formula; symmetry; case; theory; remark; WF [eV]; measured
hcp Re; P6₃/mmc; (11-20) face, 9.7 Å thick film; rVV10; -; 4.68; work function = 5.08 eV (single crystal, (11-20) face, clean surface, field emission)
L11 CuPt; -; (11-20) face, 6.8 Å thick film; PBEsol; -; 4.74; -
Al₃InCu₂; Fmm2; (110) face, 8.6 Å thick film; PBE; -; 4.03; -
NbS₂; -; 2D slab; r2SCAN; -; 6.19; -
L12 Al₃Hf; -; (111) face, 11.7 Å thick film; r2SCAN; -; 4.45; -
Sn₂CuCo; P-3m1; (10-10) face, 6.9 Å thick film; PBEsol; -; 4.30; -
VTiGeSi₃; C2; (100) face, 4.2 Å thick film; PBE; -; 4.37; -
CaSi₂; -; film, in (11-20) orientation,, ca. 12 Å thick; PBEsol+D3(BJ); -; 3.99; -
Bi₃La; -; film, in (111) orientation,, ~9 Å thick, outermost Bi replaced by In; PBE; -; 3.58; -
MnP-type PtSi; -; (010) face, 3.6 Å thick film; LDA; -; 5.18; PtSi (Pnma): work function = 4.97 eV
TaVC₂; -; film, in (11-20) orientation,, slab thickness ca. 9 Å, Miller indices {110} in the underlying cubic lattice, W substitution at the outermost V positions; PBEsol; -; 4.58; -
AlNi; P2₁3; (001) face, 11.6 Å thick film; PBEsol; -; 4.25; AlNi (Pm-3m): work function = 4.8 eV (single crystal, (110) face)
Zr₂CN; R-3m; (11-20) face, 8.2 Å thick film; PBEsol; -; 3.13; -
NiAs-type NiTe; P6₃/mmc; (10-10) face, 3.4 Å thick film; PBEsol; -; 4.37; -
AgCu; C2/m; (001) surface, 8.6 Å film; r2SCAN; -; 4.41; -
Co; Fm-3m; (111) face, 4.0 Å thick film; LDA; -; 5.40; Co (fcc, Fm-3m): work function = 5 eV
PdAsSe; P2₁3; (110) face, 8.6 Å thick film; WC; -; 5.11; -
half-Heusler SnNiHf; -; (110) face, 10.8 Å thick film; r2SCAN; -; 4.32; -
NiCoSi₂; Pmc2₁; (010) face, 11.5 Å thick film; r2SCAN; -; 4.17; -
AgSbTe₂; R-3m; (11-20) face, 8.6 Å thick film; PBE; -; 4.31; -
Ni₄Mo; I4/m; (110) face, 4.1 Å thick film; PBE; -; 4.62; -
Fe; -; film, in (0001) orientation,, ~10 Å thick, outermost Fe replaced by Ru; PBEsol; -; 5.32; -
ThCr2Si2-type Co₂SrP₂; I4/mmm; (101) face, 10.6 Å thick film; PBEsol; -; 4.47; -
Ni₂MgP; Pnma; (100) face, 16.0 Å thick film; PBEsol; -; 3.51; -
WN; -; (11-20) film, about 7 Å thick, with Mo for the outermost W; PBE; -; 4.22; -
SnGe; Pmma; (001) face, 18.8 Å film with H-terminated surfaces; rVV10; -; 4.73; -
AgAu; P-6m2; (11-20) face, 10.1 Å thick film; PBEsol; -; 4.75; -
C; R-3m; sheet, 3 layers; r2SCAN+rVV10; -; 4.36; C (graphene monolayer, P63/mmc): work function = 4.4 eV (monolayer, UPS)
NiPSeS₂; -; 2D slab; PBE; "not the ground state; doubtful"; 5.08; -
GeO₂; I4₁/amd; (001) face, 11.4 Å thick film; PBE+D3; -; 6.87; GeO2 (rutile, P42/mnm): work function = 5.5 eV
MoP; P-6m2; (11-20) face, 11.2 Å thick film; r2SCAN; -; 4.59; -
Nb2AsP; Imm2; (010) surface, 5.1 Å film; optB88-vdW; -; 4.65; -